With DFT-r2SCAN, we obtain for Sc3In3Ga2TaO14 (space group P321, trigonal) (spin-restricted) a V/N of 12.7 Å³/atom. Calculations on V3MoO6 (space group R3, rhombohedral) with DFT-r2SCAN yield a V/N of 10.3 Å³/atom. With DFT-r2SCAN, we obtain for LiBeBO3 (space group P-1, triclinic) a V/N of 8.4 Å³/atom. In experiments on it, the volume is 8.54 Å³/atom (293 K, diffraction). With r²SCANh, we obtain for CaZnO2 (space group Pnma) a V/N of 11.8 Å³/atom. With DFT-r2SCAN, we obtain for ZnBeSi2N4 (space group I-4, tetragonal) a V/N of 9.3 Å³/atom. With DFT-r2SCAN, we obtain for VS (space group P6_3/mmc, hexagonal) a V/N of 15.7 Å³/atom. In experiments on it, the volume is 14.21 Å³/atom (diffraction). Calculations on Mo2O3 (space group R-3c, rhombohedral) with r²SCAN+U yield a V/N of 12.0 Å³/atom. Calculations on AuInTe2 (space group I-42d) with r²SCAN+rVV10 yield a V/N of 32.8 Å³/atom.